Calculated properties

compound; space group; method; heat of formation [eV/atom]; measured
K2Al4GeSiAs2; P3m1; r2SCAN+rVV10; -0.40; -
Bi2(CO3)F4; Ama2; rev-vdW-DF2; -2.00; -
ScAl13N14; P3; r2SCAN meta-GGA; -1.63; -
CoTiTa2O8; Immm; r2SCAN+U; -2.90; -
AlNbO3; P-6m2; r2SCAN+rVV10; -2.98; -
Ag2Cd2GaAlTe3Se3; P1; r2SCAN meta-GGA; -0.55; -
Ti3O3N2; Cmcm; r2SCAN meta-GGA; -2.60; -
Ta3B2C; Cmmm; r2SCAN meta-GGA; -0.71; -
LiZnAlS3; Cc; r2SCAN meta-GGA; -1.29; -
mercurous tungstate; C2/c; r2SCAN+U; -1.45; Hg2WO4 (phase not stated): formation enthalpy -958 kJ/mol (298 K)
Ta2Zn3Al14Ge; P4/nmm; r2SCAN meta-GGA; -0.07; -
InCr2Te4; Fd-3m; r2SCAN meta-GGA; -0.45; -
Ba2BiH2; I4/mmm; DFT (PBEsol); -0.69; -
wolframite-type nickel molybdate; -; r2SCAN+U; -1.74; NiMoO4 (C2/m): formation enthalpy -251.3 kcal/mol (298 K)
PdIn; P6_3/mmc; r2SCAN+rVV10; -0.49; PdIn (Pm-3m): formation enthalpy -122.8 kJ/mol (powder, 320 K, liquid-tin solution calorimetry)
Ga4SiS4; I-4; HSE06 hybrid DFT; -0.63; -
TaW2GeSi5; P4/nmm; r2SCAN meta-GGA; -0.28; -
La12Cu6O25; C2; r2SCAN+U; -2.85; -
montroydite (mercury oxide); Pnma; r2SCAN+U; -0.48; formation enthalpy -90.83 kJ/mol (yellow, orthorhombic, 298 K)
LiZnSiB6; Cmce; r2SCAN meta-GGA; -0.06; -
delafossite YCuO2; R-3m; r2SCAN+U; -2.67; -
BaCu14O8; C2/c; r2SCAN+U; -0.77; -
AcGaO3; R-3c; r2SCANh; -3.00; -
Sr3SnI2; C2/c; r2SCAN+rVV10; -1.35; -